Computed values

According to BLYP, As$_{4}$BGa$_{4}$P in Imm2, No. 44 ((100) biaxial strain, ε = -1%) has a ΔE vs. the undeformed cell of 1.988 meV per atom and an average in-plane stress (tensile positive) of -1.451 GPa. According to DFT-PBEsol, RhSnS in P21/c has an optical transition energy (median) of 2.217 eV. According to HSE06+BSE, C$_{4}$H$_{5}$N$_{3}$O$_{2}$ in P1, No. 1 (uniaxial strain ∥ [100]: +3%) has a binding energy of the lowest Q = 0 exciton of 2.655 eV and an E$_{X}$ (lowest bright state) of 2.261 eV. According to DFT-HSE06, OS$_{3}$Sc$_{2}$Sr in Cmc2$_{1}$, No. 36 ((001) biaxial strain, ε = +0.75%) has a computed E$_{g}$ (direct) of 2.260 eV, a ΔE vs. the undeformed cell of 1.321 meV per atom and an average in-plane stress (tensile positive) of 0.807 GPa. At the DFT (LDA) level, SbNO in I212121 (-3% uniaxial strain along [001]) shows a computed E$_{g}$ of 0.94 eV. At the DFT-PBEsol level, Cd$_{3}$Mg$_{2}$S$_{3}$Te$_{2}$ in I$\bar{4}$m2, No. 119 shows a conduction-band effective mass of 0.14 mₑ. According to DFT-HSE06, Br$_{3}$LiPb in Pm$\bar{3}$m, No. 221 has a cell volume per atom of 41.2 Å³/atom. At the DFT-PBEsol level, BeHg$_{3}$STe$_{3}$ in R3m, No. 160 shows a cell volume per atom of 29.0 Å³/atom. According to PBEsol+SOC, UCuAs2 in P4/nmm has a net magnetization of 0.42 μB per atom. In experiments on UCuAs2 (P4/nmm), the saturation moment per atom is 0.3175 μB (single crystal, magnetisation). According to DFT-PBEsol, orthorhombic CKNS (uniaxial strain ∥ [100]: +1%) (remark: doubtful) has an orientationally averaged effective hole mass (harmonic average) of 1.445 mₑ. At the PET-MAD-S 1.6 (machine-learned potential) level, Hg$_{3}$Mg$_{5}$S$_{7}$Se in P3m1, No. 156 shows a lowest zone-center optical phonon frequency (negative if imaginary) of 18.20 cm-1. According to PBEsol+SOC, Ge$_{2}$Ni$_{2}$PdTi in P4mm, No. 99 has a net magnetization of 0.00 μB per atom. At the DFT-HSE06 level, O$_{6}$Rh$_{2}$Sr in P$\bar{3}$1m, No. 162 (remark: doubtful; without LO-TO splitting) shows a highest phonon wavenumber at q = 0 (without LO–TO splitting) of 872 cm-1. At the HSE06+BSE level, In$_{3}$O$_{7}$V in R3m, No. 160 ((0001) biaxial strain, ε$_{∥}$ = +2%, ε$_{⊥}$ = 0) shows a binding energy of the lowest Q = 0 exciton of 1.237 eV, an E$_{X}$ (lowest bright state) of 3.384 eV and a refractive index at 589 nm including excitonic effects of 2.061. At the MGGAC level, Ti3GaN2 in P63/mmc shows an electronic DOS in a window of about ±0.4 eV centered on the Fermi energy of 0.468 states/eV per atom. At the DFT-r2SCAN level, Cs$_{2}$H$_{2}$SSe in P$\bar{1}$, No. 2 (100% unlike-species pairs, P$\bar{1}$ ordering) shows a conduction-band effective mass of 0.40 mₑ. According to DFT-r2SCAN, AlCoNb in P6$_{3}$/mmc, No. 194 has an electronic DOS in a window of about ±0.2 eV centered on the Fermi energy of 0.448 states/eV per atom, a shear modulus (VRH average) of 69.62 GPa, a Young's modulus (Voigt–Reuss–Hill average) of 186.2 GPa, a c$_{11}$ of 293.4 GPa, a c$_{12}$ of 201.2 GPa and a c$_{13}$ of 99.07 GPa. At the vdW-DF2 level, FeMgPd$_{6}$ in Fmm2, No. 42 shows a net magnetization of 0.54 μB per atom. At the TM level, cubic BaO$_{3}$Zr ((110) biaxial strain, ε = -1%) shows a cell volume per atom of 14.7 Å³/atom. Experiment gives unstrained BaO3Zr (Pm-3m) a volume of 14.73 Å³/atom (diffraction). According to BEEF-vdW, Al$_{4}$Hf$_{2}$Y in I4/mmm, No. 139 ((001) biaxial strain, ε = +1.6%) has a ΔE vs. the undeformed cell of 6.222 meV per atom and an average in-plane stress (tensile positive) of 3.031 GPa. According to PET-OMat-S (machine-learned potential), S$_{4}$VZr in I$\bar{4}$, No. 82 has a c$_{44}$ of 6.55 GPa, a Hill-averaged Poisson ratio of 0.223, a polycrystalline longitudinal sound velocity of 2.414 km/s, a polycrystalline shear wave velocity of 1.441 km/s and a Debye temperature from elastic constants of 155.3 K. According to DFT-r2SCAN, As$_{2}$CuIn$_{3}$S$_{2}$ in P$\bar{4}$m2, No. 115 has a lowest zone-center optical phonon frequency (negative if imaginary) of 28.89 cm-1. At the vdW-DF level, Au$_{3}$CuZr$_{2}$ in P4mm, No. 99 shows an electronic DOS in a window of about ±0.2 eV centered on the Fermi energy of 0.551 states/eV per atom. According to MACE-MPA-0 (machine-learned potential), LaPt$_{2}$Si$_{2}$ in I4/mmm, No. 139 has a cell volume per atom of 18.4 Å³/atom. According to DFT (LDA), MgS$_{3}$TeZn$_{3}$ in R3m, No. 160 (remark: doubtful: it includes the strain energy of another functional's geometry) has an E$_{form}$ of -0.76 eV per atom. At the vdW-DF2 level, Br$_{2}$FeI$_{2}$Li in C2, No. 5 ((001) biaxial strain, ε = +0.75%) shows a computed E$_{g}$ of 0.79 eV. At the rVV10 level, CdSSeSn in Pmm2, No. 25 (P = 4 GPa) shows an electronic DOS in a window of about ±0.2 eV centered on the Fermi energy of 0.233 states/eV per atom. At the DFT-r2SCAN level, a nanosheet of As$_{4}$S$_{3}$Te$_{3}$ (remark: doubtful) shows an electron affinity χ of 5.04 eV. At the DFT-PBEsol level, Co$_{4}$FeW$_{3}$ in I4/mmm, No. 139 shows a net magnetization of 0.00 μB per atom. At the DFT-r2SCAN level, stannite CdCu$_{2}$GeSe$_{4}$ in I$\bar{4}$2m, No. 121 ((001) biaxial strain, ε = -1%) shows a strain along the (001) plane normal of 1.331 %. At the M06 level, Al$_{3}$As$_{3}$GaP in P3m1, No. 156 shows a computed E$_{g}$ (direct) of 2.759 eV. At the AM05+SOC level, AlRh$_{4}$Ti$_{5}$ in P4/mmm, No. 123 shows an electronic DOS in a window of about ±0.2 eV centered on the Fermi energy of 1.201 states/eV per atom.